PBEsol run on Au8InSn2 in C2/m finished: cell length a = 15.26 Å, b = 4.135 Å, cell parameter along the c axis = 6.719 Å, mass per unit volume = 15.69 g/cm^3, mean nearest-neighbour distance = 2.890 Å, β (conventional cell) = 105.8 degrees
r2SCAN run on Ca3PbH2 in Cmcm finished: cell length a = 8.886 Å, b = 11.41 Å, cell parameter along the c axis = 5.266 Å, mass per unit volume = 4.096 g/cm^3, mean nearest-neighbour distance = 2.420 Å; vs measured: a = 8.937, b = 11.47, c = 5.255 Å (296 K, diffraction, on the paper's own axes)